Within HSE, orthorhombic CaSrGe [Pnma] is found to have a valence band complexity factor N_v*K* from HSE06 of 4.1, a minimum effective mass of holes over all directions at the HSE06 level of 0.25 m0, a largest eigenvalue of the HSE06 hole effective mass tensor of 3.91 m0, a minimum vertical separation between the two highest valence bands near the VBM (HSE06) of 0.08 eV, an assured p-type complexity factor at the HSE06 level of 4.1 and an assured m*_DOS,h (HSE06) of 1.27 m0. Within the study of a defect (r2SCAN, against HSE06's band edges), interstitial Se in La3Ga5O12 [Ia-3d] is found to have an energy of formation of the defect with the Fermi energy at the gap centre, in the growth limit that favours it of 4.55 eV and a midgap interstitial formation energy E_form relative to the elemental phase of 4.55 eV. As measured, CuBS2 (I-42d) has an optical gap of 3.61 eV (at an unstated temperature, by diffuse reflectance, on a powder). chalcopyrite CuBS2 was studied in TASK, where its theoretical energy band gap equals 2.3 eV. Within r²SCAN, orthorhombic Pt16Y15SrP16 [Fmm2] is found to have a formation energy of -1.5 eV atom⁻¹.